InAlPAs(11-20) surface in R3m, #160, 6.1 Å film / HSE06 / calculated Eg 1.08 eV
InGaSe2 in P3m1, #156 / HSE06@PBE / calculated Eg 0.99 eV
GaAl3N4 in P-43m, #215 / HSE06 / calculated Eg 4.64 eV; vs experiment: Al0.75Ga0.25N (alloy, wurtzite, P63mc): band gap 5.25 eV (film, 300 K, deep-UV photoluminescence)
W3Ni(111) surface in Pm-3m, #221, 4.5 Å film / optB88-vdW / calculated Eg 0.00 eV
SrS, (110) film, about 8 Å thick, with Ba for the outermost Sr / GGA-PBEsol / calculated Eg 2.10 eV
La2HfZrO7 in Imma / HSE06 / calculated Eg 5.70 eV
Ti5VN6(100) surface in C2/m, #12, 12.6 Å film / r²SCAN / calculated Eg 0.00 eV
AlCl3 in C2/m, #12 / HSE06@PBE / calculated Eg 6.64 eV
Ca4CTeI2 in C2/m, #12 / HSE06@PBE / calculated Eg 1.78 eV
rock-salt TiN in Fm-3m, (001) surface, 10.6 Å film / GGA-PBEsol / calculated Eg 0.00 eV; vs experiment: bulk TiN (rock-salt (B1), Fm-3m): band gap 0 eV (a metal, no gap)
Ge2STe(010) surface in Cm, #8, 6.0 Å film / HSE06@PBE / calculated Eg 1.25 eV
WMoSe4 in Pmmn / HSE06 / calculated Eg 1.28 eV; vs experiment: Mo0.5W0.5Se2 (monolayer, P63/mmc): optical gap 1.57 eV (monolayer, 300 K, photoluminescence)
LiMgOs2O6 in R32, #155 / AM05 / calculated Eg 0.00 eV
MoSeTe in P6_3mc, #186, atomically thin sheet, 4 layers / r²SCAN / calculated Eg 0.00 eV
MgAgAs-type LuNiSb(110) surface, 4.4 Å film / HSE06 / calculated Eg 0.63 eV
BiVC2, atomically thin sheet / HSEsol / calculated Eg 1.04 eV
CuO in P42/mmc, (101) surface, 12.8 Å film / r²SCAN / calculated Eg 0.00 eV
3R-MoTe2, atomically thin sheet, 2 layers / HSE06@PBE / calculated Eg 1.49 eV; vs experiment: MoTe2 (P63/mmc): optical gap 1.1 eV (nanostructure, 1 layer, absorption spectrum)
Al2PAs in R3m, (11-20) surface, 3.9 Å film / GGA-PBE / calculated Eg 2.15 eV
LiGaTe2(11-20) surface in R3m, #160, 4.3 Å film / RPBE / calculated Eg 2.35 eV; vs experiment: bulk LiGaTe2 (chalcopyrite, I-42d): band gap 2.31 eV
IrRhPd2 in C2/m, (010) surface, 8.1 Å film / GGA-PBEsol / calculated Eg 0.00 eV
LaCoSi in P4/nmm, (100) surface, 6.1 Å film / GGA-PBE / calculated Eg 0.00 eV
MgMnN2(110) surface in I-42d, #122, 6.4 Å film / RPBE (remark: doubtful: the gap is so narrow that the bands may be crossed or inverted) / calculated Eg 0.06 eV
Lu2GaAlO6 in C2/m, #12 / PBE+D3(BJ) / calculated Eg 3.44 eV